Computed values

compound; symmetry; case; experiment; theory; remark; result
HgRuP2; R3m; at 1.5 GPa; -; LAK; -; volume per atom 21.5 Å³/atom
potassium fluoride (KF); Fm-3m, #225; uniaxially strained by +1.5% along [111]; unstrained KF (Fm-3m): volume 19.11 Å³/atom (diffraction); DFT-PBEsol; -; volume per atom 18.8 Å³/atom
HfNb3S8; Cmmm, #65; -; -; MACE-MPA-0 (machine-learned potential); -; "shear modulus (VRH average) 40.20 GPa; E_VRH 104.9 GPa"
Ga2AlAs3; Imm2, #44; in the unit cell of Ga2AlP3; -; DFT-PBE; -; "mean nearest-neighbour distance 2.382 Å; average As-site bond length (4 nearest neighbors) 2.384 Å"
GeS2; -; sheet, +3% uniaxial strain in its plane, at right angles to a shortest lattice vector, other dimensions held; -; DFT-PBEsol; -; E_vac − E_CBM 4.50 eV
Zr2S3Se; P-6m2, #187; -; -; rev-vdW-DF2; doubtful; density of states N(E) averaged over approximately EF ± 0.4 eV 0.261 states/eV per atom
HfZrSe4; R-3m, #166; -; -; PET-OMat-S (machine-learned potential); -; volume per atom 22.3 Å³/atom
GeSb2S4; -; 2D form, in-plane strain: +0.5%, biaxial; -; rev-vdW-DF2; doubtful; ionization energy 6.21 eV
RhPtCd4; I4/mmm, #139; -; -; DFT-PBE; -; lowest zone-center optical phonon frequency (negative if imaginary) 22.88 1/cm
CaTiB4C4; P4/m, #83; biaxially strained by -3% in the (001) plane, cell otherwise fixed; -; vdW-DF; -; density of states N(E) averaged over approximately EF ± 0.2 eV 0.138 states/eV per atom
PZT 50/50 (Pb2ZrTiO6); Pmm2, #25; -; -; DFT-PBEsol; -; volume per atom 13.6 Å³/atom
HgS2; Pa-3, #205; -; -; DFT-PBEsol; -; lowest zone-center optical phonon frequency (negative if imaginary) 32.63 1/cm